First-principles data

crystal, space group, system, theory, remark, average volume per atom [A^3/atom], expt.
rocksalt FRb, -, -, MACE-MPA-0 (machine-learned potential), -, 23.4, volume = 22.43 Å³/atom (diffraction)
InSbSe3, "R3m, rhombohedral", +1.5% biaxial strain in the (0001) plane, PBEsol+D3, -, 25.4, -
Li2O3, "C2/m, monoclinic", -, SevenNet-l3i5 (machine-learned potential), -, 9.7, -
Co2RuSi6, "P-3m1, trigonal", -, LDA, -, 12.9, -
GeSi3, R3m, +1.2% biaxial strain in the (0001) plane, PBEsol, -, 21.2, -
Mg2PdZn, "P4/mmm, tetragonal", -2% uniaxial strain along [110], PBE, -, 16.8, -
As4Ga5Sb, "R3m, rhombohedral", -, GFN1-xTB (tight binding), -, 25.1, -
B27 SiTi, -, -, PET-MAD-S 1.6 (machine-learned potential), -, 14.8, -
Al2AsP, "R3m, rhombohedral", +1% biaxial strain in the (0001) plane, LDA, -, 21.5, -
Cr3Ga, Pm-3n, -, PBEsol, -, 11.7, volume = 12.58 Å³/atom (diffraction)
A15 PtV3, -, +3% biaxial strain in the (110) plane, PBE, -, 14.4, unstrained PtV3 (Pm-3n): volume = 13.89 Å³/atom (diffraction)
Se2Te2TiW, "P-6m2, hexagonal", +1.5% biaxial strain in the (0001) plane, rev-vdW-DF2, -, 24.1, -
W2Ru, P-3m1, -, r2SCAN, -, 15.3, -
Cl2Mg, "P42/mnm, tetragonal", -1% biaxial strain in the (001) plane, SCAN, -, 21.3, unstrained Cl2Mg (P-3m1): volume = 22.68 Å³/atom (diffraction)
Co4GeNi, "P-6m2, hexagonal", at 2.5 GPa, PET-OMat-S (machine-learned potential), -, 11.3, -
Hf4W3, "Imm2, orthorhombic", -, LDA, -, 18.1, -
TeZn, "F-43m, cubic", -, MACE-MPA-0 (machine-learned potential), -, 29.9, volume = 28.22 Å³/atom (diffraction)
InS, I4/mcm, -, PET-OMat-S (machine-learned potential), -, 26.3, InS (Pnnm): volume = 23.29 Å³/atom (diffraction)
PdTi2Zn, "P4/mmm, tetragonal", -, MACE-MPA-0 (machine-learned potential), -, 15.7, -
Rb2Au2Zr2PN3, Fmm2, -, vdW-DF-cx, -, 25.0, -
Ga3In4N8Sc, "Pm, monoclinic", -, GFN1-xTB (tight binding), -, 13.7, -
CoRu, "Cmmm, orthorhombic", -, SevenNet-l3i5 (machine-learned potential), doubtful: it relaxed to a cell whose proportions differ from the given one's by over 8%, 12.5, -
GaN6Sc5, "P2/m, monoclinic", -, PET-MAD-S 1.6 (machine-learned potential), -, 11.0, -
AsCdClPb, "P3m1, trigonal", -, rev-vdW-DF2, -, 27.5, -
VW4, Fmmm, -, PBE, -, 15.6, -
GeSi2N4, R3m, +3% uniaxial strain along [0001], GFN1-xTB (tight binding), -, 9.6, -
PtTe4V, "P2/m, monoclinic", +2% biaxial strain in the (001) plane, PBE+D3(BJ), -, 25.0, -
Br2CuLi, "P-4m2, tetragonal", -, PBE+D3(BJ), -, 21.9, -
Hf2Se6Ti, "P-3m1, trigonal", -, r²SCAN+rVV10, -, 24.2, -
CaCu5-type YCu5, P6/mmm, -0.5% biaxial strain in the (0001) plane, PET-OMat-S (machine-learned potential), -, 14.8, unstrained YCu5 (P6/mmm): volume = 14.76 Å³/atom (diffraction)
LaO6Sc2Y, "P-3m1, trigonal", -, LDA, -, 13.6, -
Se3Si2Te3Zn2, "Cm, monoclinic", -, LDA, -, 23.7, -